1. rock salt HfN: DFT-r2SCAN near-Fermi-level density of states (DOS, window half-width ≈ 0.4 eV) 0.277 states/eV per atom
2. TaWS$_{4}$ (P$\bar{3}$m1, No. 164): DFT (LDA) near-Fermi-level density of states (DOS, window half-width ≈ 0.4 eV) 0.322 states/eV per atom
3. Ga5As2Sb3 (Imm2), (100) surface, 8.4 Å film: DFT-r2SCAN electron affinity 3.9 eV
4. HfZrO$_{4}$ (Pc, No. 7), S$_{\mathrm{O}}$ defect (site 4 of 4), 1 in 16: DFT-r2SCAN (remark: doubtful: it includes the strain energy of another functional's geometry) ΔE$_{sub}$ 5.0 eV
5. MgLa$_{6}$Pb (P1, No. 1): DFT-r2SCAN atomic volume 34 Å3/atom
6. (010) Co$_{2}$P surface (Pnma, No. 62), 3.5 Å film: MACE-MPA-0 (machine-learned potential) surface energy γ 2.1 J m⁻²
7. (001) orthorhombic CrB surface, 8.7 Å film: DFT-PBEsol (remark: doubtful: it includes the strain energy of another functional's geometry) surface energy γ 4.4 J m⁻²
8. alpha-quartz SiO2 (P3221), (0001) surface, 18.4 Å film: Vashishta (force field) surface energy γ 0.3 J m⁻² [measured: SiO2 (quartz, P3121): mean surface energy = 0.78 J/m² (powder)]
9. WS$_{2}$, isolated sheet: DFT-PBE electron affinity 3.7 eV
10. hcp Co (P6$_{3}$/mmc, No. 194), under -1.2% of biaxial strain in the (0001) plane: DFT-PBEsol (remark: doubtful) near-Fermi-level density of states (DOS, window half-width ≈ 0.4 eV) 0.998 states/eV per atom, spin polarization near E$_{F}$ -43.44 %
11. SnPt3S8 (P-3m1), sheet, 1 layer: DFT-HSE06 calculated E$_{g}$^dir 2.614 eV
12. (010) Zn$_{3}$S$_{2}$Se surface (Imm2, No. 44), 5.8 Å film: Stillinger-Weber (force field) surface energy γ 1.1 J m⁻²
13. (001) FeB-type TiSi surface (Pnma, No. 62), 5.0 Å film: DFT-PBEsol surface energy γ 2.6 J m⁻²
14. (010) GeSi$_{2}$C$_{2}$Sn surface (Cm, No. 8), 6.9 Å film: DFT-PBE ionization potential (IP) 4.6 eV
15. InGaSe$_{2}$ (P4/nbm, No. 125): DFT (LDA) calculated energy band gap 0.0 eV
16. C (R-3m): rVV10 atomic volume 9 Å3/atom [measured: C (Fd-3m): volume = 5.67 Å³/atom (303 K, diffraction)]